crystal	symmetry	case	functional	remark	result	lab value
MgLaLuO4	I4mm	-	HSE06@PBE	-	calculated min. direct gap 4.870 eV	-
W4BTe	I-4m2, no. 119	-	r2SCAN+rVV10	-	near-Fermi-level density of states (DOS, window half-width ≈ 0.2 eV) 0.974 states/eV per atom	-
Mg2CdZn2O5	R3m	-	SevenNet-0+D3(BJ) (machine-learned potential)	-	lowest ω_opt(Γ) (< 0 if imaginary) 42.04 cm^-1	-
Pb6SSe2Te3	C2/m, no. 12	+3.6% (001) biaxial strain	LDA	doubtful: the gap is so narrow that the bands may be crossed or inverted	calculated energy gap 0.09 eV	-
Ta3NbC4	Pm-3m, no. 221	+0.8% (001) biaxial strain	PBE+SOC	-	DOS at EF 0.357 states/eV per atom	-
LuInGa2O6	R3, no. 146	-	SCAN	-	effective mass of electrons 0.28 m₀	-
Cs2InScH6	Fm-3m, no. 225	-	PBEsol	-	effective mass of electrons 0.79 m₀	-
hexagonal Y2O2S	P-3m1	+2% biaxial strain in the (11-20) plane, other dimensions held	PBEsol	-	directional harmonic mean hole mass ⟨1/mh*⟩⁻¹ 0.919 m₀	-
PtPd4CoSi3	Pm, no. 6	+2.25% [001]/[010] shear strain	MACE-MPA-0 (machine-learned potential)	-	ΔE vs. the undeformed cell 1.624 meV/atom; shear stress τ 1.633 GPa	-
Hf2N2O	Cmc21	-	PBE	-	E_f -2.16 eV atom⁻¹	-
SnSi11	Cm, no. 8	-	GFN1-xTB (tight binding)	doubtful	effective mass of electrons 0.41 m₀	-
PbAl2HfO6	P4/mmm, no. 123	-	r2SCAN+rVV10	-	bulk modulus B0 220 GPa	-
W4S5Se3	Pm, no. 6	+2% (001) biaxial strain	GFN1-xTB (tight binding)	doubtful: it relaxed to a cell whose proportions differ from the given one's by over 8%	directional harmonic mean hole mass ⟨1/mh*⟩⁻¹ 0.624 m₀; ΔE vs. the undeformed cell 9.468 meV/atom; mean in-plane stress σ∥ (positive = tensile) 4.151 GPa	-
Ni2Cu5	R-3m, no. 166	-1.2% (0001) biaxial strain	LDA	-	average volume per atom 10.5 Å3/atom	-
CoPd	P-6m2, no. 187	using the CoCu cell parameters	PBEsol	-	near-Fermi-level density of states (DOS, window half-width ≈ 0.2 eV) 0.867 states/eV per atom; mean carrier speed at the Fermi energy 4.077 10⁵ m/s; spin polarisation in the vicinity of the Fermi level -61.00 %; largest single-site spin moment (m_max) 1.737 μB	unstrained CoPd (phase not stated): ordered moment = 2 μB (for Co, neutron diffraction)
C14 HfFe2	-	5 GPa	RPBE	-	magnetic moment 1.03 Bohr magnetons per atom	HfFe2 (Fd-3m) at ambient pressure: net moment = 1.12 μB/atom (at 4.2 K)
Ta3Nb3C2N4	Pm, no. 6	-	PBE	-	near-Fermi-level density of states (DOS, window half-width ≈ 0.4 eV) 0.246 states/eV per atom	-
zinc-blende InN	-	-	SevenNet-l3i5 (machine-learned potential)	-	average volume per atom 16.2 Å3/atom	InN (P63mc): volume = 15.39 Å³/atom (diffraction)
MgGeN2	R-3m, no. 166	ε = +1.6% along [0001], all other strain components zero	PBE	-	average nearest-neighbor distance 2.107 Å; shortest center-to-vertex distance in the N coordination polyhedron 2.066 Å; distance from nitrogen to the furthest atom in its first coordination sphere 2.232 Å	-
TaNbMo2Al12	Pmmm	-1.5% biaxial strain in the (001) plane	PBEsol	-	near-Fermi-level density of states (DOS, window half-width ≈ 0.4 eV) 0.406 states/eV per atom; ΔE vs. the undeformed cell 7.345 meV/atom; mean in-plane stress σ∥ (positive = tensile) -5.258 GPa	-
normal spinel MgIn2O4	-	-	PBE	-	G_Hill 58.48 GPa; Young's modulus (Voigt–Reuss–Hill average) 152.7 GPa; elastic stiffness constant C11 189.5 GPa; elastic stiffness constant C12 101.4 GPa; elastic stiffness constant C44 70.73 GPa	-
Ag3Cu3Sn2	Pmm2, no. 25	-	PBEsol	-	cell parameter a 4.477 Å; b-axis lattice constant 5.796 Å; length of lattice vector c 4.976 Å; theoretical density 9.667 g/cm³; average nearest-neighbor distance 2.750 Å; shortest center-to-vertex distance in the Ag coordination polyhedron 2.753 Å	-
Hf3ZrMoWN6	R3, no. 146	+2.4% biaxial strain in (0001), no Poisson relaxation	MACE-MPA-0 (machine-learned potential)	-	ΔE vs. the undeformed cell 20.60 meV/atom; mean in-plane stress σ∥ (positive = tensile) 11.13 GPa	-
Mg3Cd3SeTe5	P3m1, no. 156	-	LDA	-	effective mass of electrons 0.10 m₀	-
Sn3CdO4	P4mm	-	MACE-MPA-0 (machine-learned potential)	doubtful: it includes the strain energy of another functional's geometry	E_f -1.27 eV atom⁻¹	-
L12 Pd3Sn	Pm-3m	-	r2SCAN	without LO-TO splitting	maximum zone-center phonon frequency (no LO-TO splitting) 198 cm^-1	-
L12 ScPd3	Pm-3m	on the lattice of LuPd3	PET-MAD-S 1.6 (machine-learned potential)	-	G_Hill 46.25 GPa; Young's modulus (Voigt–Reuss–Hill average) 120.3 GPa; elastic stiffness constant C11 149.9 GPa; elastic stiffness constant C12 75.34 GPa; elastic stiffness constant C44 53.44 GPa; Hill-averaged Poisson ratio 0.300	-
Rb4SnS4	P-43m	-	PBEsol	-	bulk modulus B0 17 GPa	-
HfZrO4	P2_12_12, no. 18	-	PBEsol	-	average volume per atom 12.2 Å3/atom	-
K2TeOF4	Cmcm, no. 63	20 GPa	LDA	-	calculated min. direct gap 4.090 eV	-
Mg2CdZnO4	Pm	+2% biaxial strain in the (001) plane, other dimensions held	PBEsol	-	average nearest-neighbor distance 2.017 Å; shortest center-to-vertex distance in the Mg coordination polyhedron 1.955 Å; distance from magnesium to the furthest atom in its first coordination sphere 2.041 Å	-
Pb3ZrHf2O9	P4/mmm, no. 123	-	PBEsol	without LO-TO splitting	maximum zone-center phonon frequency (no LO-TO splitting) 752 cm^-1	-